DFT results

LaCu3Pt2 intermetallic [No. 191], -1.6% [1-100] uniaxial strain
functional: r²SCAN
mean ε_trans: 0.540 %

TiNiGe half-Heusler
functional: GGA-PBEsol
density ρ: 6.796 g/cm3
mean distance to the closest neighbouring atom: 2.423 Å
lattice parameter a: 5.595 Å
average nearest-neighbor distance at the 4-coordinate Ge site: 2.423 Å
expt.: TiNiGe (NiTiSi type, Pnma): density = 7.11 g/cm³ (293 K, X-ray density, X-ray diffraction)

tantalum oxide (Ta2O5) [No. 65], -1% [010] uniaxial strain
functional: GGA-PBE
cell volume per atom: 14.0 A^3/atom
expt.: unstrained Ta2O5 (Pmmm): volume = 12.73 Å³/atom (diffraction)

scandium indium nitride (ScInN2) [No. 12]
functional: WC
calculated band-gap energy: 1.61 eV

lanthanum rhodium copper antimonide (La2RhCuSb4) [No. 115]
functional: revPBE
density of electronic states g(E) within roughly 0.2 eV on either side of the Fermi level: 0.621 states/eV per atom

aluminum indium nitride (AlIn3N4) [No. 8], (010)-plane biaxial strain: -2.25%
functional: LDA
remark: doubtful
harmonic mean of the directional hole effective masses: 0.431 mₑ

rock-salt NaCl [Fm-3m], -1% uniaxial strain along [001]
functional: HSE06@PBE
calculated band-gap energy: 6.52 eV
expt.: unstrained NaCl (rock-salt, Fm-3m): band gap = 8.5 eV (approximate)

strontium chromium nitride (Sr2CrN3) [No. 2]
functional: r²SCAN
remark: doubtful
harmonic mean of the directional hole effective masses: 1.971 mₑ